Calculated properties

Within HSE06 hybrid DFT, Bi14O20(SeO4) (space group P1) is found to have a calculated smallest direct gap of 3.84 eV, a bandgap calculated with spin–orbit coupling (SOC) of 3.46 eV and a calculated lowest direct energy gap with spin–orbit effects of 3.49 eV.
Within HSE06 hybrid DFT, Ba2(OH)2IBr (space group P3m1) is found to have a calculated smallest direct gap of 4.75 eV, a bandgap calculated with spin–orbit coupling (SOC) of 4.40 eV and a calculated lowest direct energy gap with spin–orbit effects of 4.40 eV.
Within r2SCAN meta-GGA, monazite-type calcium sulfate is found to have a calculated smallest direct gap of 7.04 eV.
SrSnV2O8 (space group P-3m1) was studied in HSE06 hybrid DFT, where its calculated smallest direct gap equals 4.98 eV, its bandgap calculated with spin–orbit coupling (SOC) equals 4.83 eV and its calculated lowest direct energy gap with spin–orbit effects equals 4.98 eV.
RaIr4S8 (space group C2/m) was studied in r2SCAN meta-GGA, where its calculated smallest direct gap equals 1.07 eV and its bandgap calculated with spin–orbit coupling (SOC) equals 0.91 eV.
Sr5In2P6 (space group Pbam) was studied in HSE06 hybrid DFT, where its calculated smallest direct gap equals 0.99 eV and its bandgap calculated with spin–orbit coupling (SOC) equals 0.99 eV.
Within HSE06 hybrid DFT, K3Bi2PuSe6 (space group C2/m) is found to have a calculated smallest direct gap of 2.49 eV.
PbPmInBr6 (space group P-31c) was studied in HSE06 hybrid DFT (remark: 4f levels left out), where its calculated smallest direct gap equals 3.78 eV.
K2TlHgBr5 (space group Cmc21) was studied in r2SCAN+rVV10, where its calculated smallest direct gap equals 2.11 eV and its bandgap calculated with spin–orbit coupling (SOC) equals 1.98 eV.
silver selenite (space group P21/c) was studied in HSE06 hybrid DFT, where its calculated smallest direct gap equals 3.43 eV and its bandgap calculated with spin–orbit coupling (SOC) equals 3.32 eV. Experiment gives it a band gap of 3.72 eV (powder, diffuse reflectance).
Within HSE06 hybrid DFT, K3CrPu2S6 (space group C2/m) is found to have a calculated smallest direct gap of 1.65 eV.
Within HSE06 hybrid DFT, tellurium trioxide (space group Pna21) is found to have a calculated smallest direct gap of 2.79 eV, a bandgap calculated with spin–orbit coupling (SOC) of 2.70 eV and a calculated lowest direct energy gap with spin–orbit effects of 2.80 eV. When TeO3 (VF3-type rhombohedral (phase I, beta-TeO3), R-3c) is measured, the band gap is 3.25 eV (powder).